First-principles data

As2 Cu1 Ga1 Rb1 [P-4m2] by PW91 (remark: doubtful) => D(E) averaged from about 0.2 eV below to about 0.2 eV above EF 0.202 states/eV per atom
As1 In1 Tb1 [P-6m2] by LDA => D(E) averaged from about 0.2 eV below to about 0.2 eV above EF 2.421 states/eV per atom, average vF 1.194 10⁵ m/s, spin polarization around the Fermi energy -76.78 %, maximum spin magnetic moment on a single atom 6.524 μB
ordered Zr0.5Ti0.5SSe [P3m1], ε_biax = -3% in the (0001) plane, all other strains zero by PBE+D3(BJ) => strain energy per atom 19.13 meV per atom, half-trace of the in-plane stress tensor (compression negative) -4.567 GPa
wurtzite LiCl by PBE+D3 => cell volume per atom 20.0 Å^3/atom [experimental value: LiCl (Fm-3m): volume 17.00 Å³/atom (diffraction)]
C1 N1 Ti2 [P4/mmm], under an applied pressure of 2 GPa by GFN1-xTB (tight binding) => lowest zone-center optical phonon frequency (negative if imaginary) 228.3 1/cm
B2 CsCl, under an applied pressure of 2 GPa by LDA (remark: without LO-TO splitting) => maximum zone-center phonon frequency (no LO-TO splitting) 134 1/cm [experimental value: CsCl (Pm-3m): highest zone-centre phonon 101 cm⁻¹ (film, far-infrared transmission)]
Br1 F6 Rb2 Te1 [Fm-3m] by WC => D(E) averaged from about 0.2 eV below to about 0.2 eV above EF 0.387 states/eV per atom
ordered In0.5Al0.5Sb [P-4m2], -1.5% equibiaxial strain in (001) by PBE (remark: without LO-TO splitting) => maximum zone-center phonon frequency (no LO-TO splitting) 308 1/cm
Ge1 S1 Se1 [Imma] by PET-OMat-S (machine-learned potential) (remark: without LO-TO splitting) => maximum zone-center phonon frequency (no LO-TO splitting) 320 1/cm
Ag2 Ni1 [I4/mmm] by PBEsol => heat of formation 0.18 eV atom⁻¹
Nb1 Se2, ultrathin sheet by PBE (remark: without LO-TO splitting) => maximum zone-center phonon frequency (no LO-TO splitting) 285 1/cm
C1 Nb1 P1 W1 [Pmma] by PET-MAD-S 1.6 (machine-learned potential) => lowest zone-center optical phonon frequency (negative if imaginary) 117.2 1/cm